Calculated properties

formula  space group  system  experiment  functional  remark  result
Co3RhSi4  R3  biaxially strained by +0.8% in the (0001) plane  -  GFN1-xTB (tight binding)  -  mean atomic volume 12 Å^3/atom
Ni2PtPd  P4mm  -  -  rSCAN  -  net magnetization 0.5 Bohr magnetons per atom
RuPbSe4  Cmmm  -  -  DFT (r2SCAN)  doubtful: it includes the strain energy of another functional's geometry  enthalpy of formation 0.0 eV atom⁻¹
cubic perovskite barium titanate  -  biaxially strained by -1.6% in the (001) plane  -  DFT (PBEsol)  -  lowest ω_opt(Γ) (< 0 if imaginary) -216.4 1/cm
Mo3WN4  P-3m1  -  -  PET-MAD-S 1.6 (machine-learned potential)  -  elastic stiffness constant C44 233.7 GPa; Poisson's ratio (Hill) 0.262; longitudinal acoustic velocity (polycrystalline average) 6.959 km/s; isotropic aggregate V_S 3.953 km/s; Debye temperature from elastic constants 607.5 K
tetragonal diplatinum silicide  -  uniaxial strain ε = +1% along [001]  unstrained Pt2Si (I4/mmm): density = 16.268 g/cm³ (X-ray); unstrained Pt2Si (tetragonal, I4/mmm): a = 3.933, c = 5.91 Å  DFT (PBE)  -  cell length a 3.957 Å; unit-cell edge length c 6.078 Å; density 14.60 g cm⁻³; mean nearest-neighbor separation 2.494 Å; shortest Si–neighbor distance in the first coordination shell 2.494 Å; maximum first-shell bond length around silicon 2.494 Å
Mg2GeO2Se2  Cm  -4.5% uniaxial deformation along [010], cell otherwise fixed  -  DFT (PBEsol)  -  mean nearest-neighbor separation 1.994 Å; shortest Mg–neighbor distance in the first coordination shell 1.883 Å; maximum first-shell bond length around magnesium 2.106 Å
VTiHf2O8  Cm  uniaxial strain ε = -2.25% along [001]  -  DFT (PBEsol)  -  largest local spin magnetic moment μ_spin 0.916 Bohr magnetons; strain energy E_s 4.061 meV/atom; longitudinal stress in uniaxial tension (+) or compression (−) -4.146 GPa
GaAl3N2P2  Pm  -  -  PET-OMat-S (machine-learned potential)  -  enthalpy of formation -0.7 eV atom⁻¹
CuBa2TeSe6  I4/m  P = 1.5 GPa  -  DFT (LDA)  -  DOS within ~0.2 eV of E_F 0.249 states/eV per atom
Tl2As2SnS6  P-3  biaxially strained by +2.4% in the (0001) plane  unstrained Tl2As2SnS6 (P-3): volume = 25.17 Å³/atom (diffraction)  DFT (PBE)  -  mean atomic volume 28 Å^3/atom
CoF2 (cobalt(II) fluoride)  P4_2/mnm  biaxially strained by -1.2% in the (001) plane  unstrained CoF2 (P42/mnm): volume = 11.68 Å³/atom (diffraction)  PBEsol+U  -  mean atomic volume 11 Å^3/atom
Ni4FeLa  P-6m2  +2.25% biaxial strain in (0001), no Poisson relaxation  unstrained Ni4FeLa (alloy, P6/mmm): ordered moment = 2.11 μB (for Fe, 20 K, neutron powder diffraction)  DFT (PBEsol)  -  DOS within ~0.2 eV of E_F 1.021 states/eV per atom; spin polarization near E_F -56.22 %; largest local spin magnetic moment μ_spin 2.601 Bohr magnetons; strain energy E_s 11.79 meV/atom; mean biaxial stress (tension positive) 6.190 GPa
rock-salt vanadium monoxide  -  -  -  DFT (PBEsol)  doubtful: the cell is unstable against strain in DFT  elastic stiffness constant C11 515.3 GPa; elastic stiffness constant C12 154.3 GPa; elastic stiffness constant C44 -74.86 GPa
AuCoCu2P2  Pmn2_1  -  -  DFT (PBE)  -  mean atomic volume 14 Å^3/atom
AlGa2InS6  R3  -  -  SevenNet-0 (machine-learned potential)  -  bulk modulus 74 GPa
InScN2  R-3m  biaxially strained by +1.2% in the (0001) plane  -  DFT (PBEsol)  -  cell length a 3.291 Å; unit-cell edge length c 15.46 Å; density 6.451 g cm⁻³; mean nearest-neighbor separation 2.277 Å; shortest Sc–neighbor distance in the first coordination shell 2.258 Å; maximum first-shell bond length around scandium 2.258 Å
Pb5S4Se  I-4m2  -  -  DFT (PBEsol)  -  theoretical band gap E_g 0.5 eV
tetragonal lithium indium oxide  -  +3.6% biaxial strain in (100), no Poisson relaxation  LiInO2 (I41/amd): optical gap = 4.0 eV (from a Tauc plot, at an unstated temperature, by diffuse reflectance, on a powder)  DFT (LDA)  -  theoretical band gap E_g 1.6 eV
α-gallium  -  biaxially strained by -0.5% in the (100) plane  -  DFT (PBEsol)  -  DOS within ~0.2 eV of E_F 0.225 states/eV per atom; mean magnitude of the group velocity on the Fermi surface 7.914 10⁵ m/s
Zr3O  P6322  +1.5% biaxial strain in the (10-10) plane, other dimensions held  -  DFT (PBEsol)  doubtful: the average over energy may be far from the value at the Fermi level itself, and can even change the other way  DOS within ~0.2 eV of E_F 0.748 states/eV per atom
orthorhombic tridymite (silica)  C222_1  uniaxial strain ε = -1% along [010]  unstrained SiO2 (C2221): volume = 15.08 Å³/atom (diffraction)  DFT (PBE)  -  mean atomic volume 16 Å^3/atom
MoTiSe4  P-3m1  -  -  DFT (PBE)  -  DOS within ~0.2 eV of E_F 0.373 states/eV per atom
Al8C3Ge3  C2/m  -  -  SevenNet-0 (machine-learned potential)  doubtful: it relaxed to a cell whose proportions differ from the given one's by over 8%  mean atomic volume 16 Å^3/atom
Ga3SbAs2  P3m1  -  -  DFT (PBE)  -  mean atomic volume 26 Å^3/atom
Zr2SiN4  Imma  -  -  DFT (PBE)  -  m_h* (harmonic average over directions) 0.579 mₑ
B2 MnZn  Pm-3m  -  Mn0.50Zn0.50 (alloy, β1, CsCl type, Pm-3m): ordered moment = 3.4 μB (for Mn, canted, total Mn moment, neutron diffraction)  AM05+SOC  -  DOS within ~0.4 eV of E_F 0.636 states/eV per atom; largest local spin magnetic moment μ_spin 3.329 Bohr magnetons
Li3Ag3Sn2  Pmm2  +2% biaxial strain in the (001) plane, other dimensions held  -  DFT (r2SCAN)  -  DOS within ~0.2 eV of E_F 0.258 states/eV per atom; strain energy E_s 5.475 meV/atom; mean biaxial stress (tension positive) 2.321 GPa
6H-SiC  P63mc  started as P63mc (form 1)  SiC (3C, F-43m): smallest direct gap = 6.0 eV (298 K)  DFT (PBEsol)  -  theoretical E_g (direct) 3.025 eV
BaNCSCl  P2_1/m  uniaxial strain ε = +1.5% along [010]  BaNCSCl (P21/m): a = 5.886, b = 4.658, c = 8.644 Å (single crystal, single-crystal X-ray diffraction, on the paper's own axes)  DFT (PBE)  -  cell length a 5.877 Å; length of lattice vector b 4.716 Å; unit-cell edge length c 8.883 Å; density 3.151 g cm⁻³; mean nearest-neighbor separation 2.017 Å; shortest Ba–neighbor distance in the first coordination shell 2.889 Å
elpasolite cesium sodium scandium chloride  -  -  -  DFT (LDA)  -  theoretical band gap E_g 3.8 eV
ZrSi3C4  P3m1  -  -  SevenNet-0 (machine-learned potential)  -  lowest ω_opt(Γ) (< 0 if imaginary) 81.92 1/cm